Crystal	Symmetry	System	experiment	Functional	Remark	Result
epsilon-FeSi	-	[001] axis strained uniaxially by +2.4%	unstrained FeSi (P213): smallest direct gap 0.08 eV (single crystal, 4.2 K, infrared reflectivity and THz spectroscopy)	GW (G0W0@PBEsol)	doubtful: the step to a band edge, which was taken from another method's bands, may not hold here	calculated smallest direct gap 0.149 eV
Mo4GaSe8	F-43m	-	volume 20.17 Å³/atom (diffraction)	SevenNet-l3i5 (machine-learned potential)	-	average volume per atom 21 Å^3/atom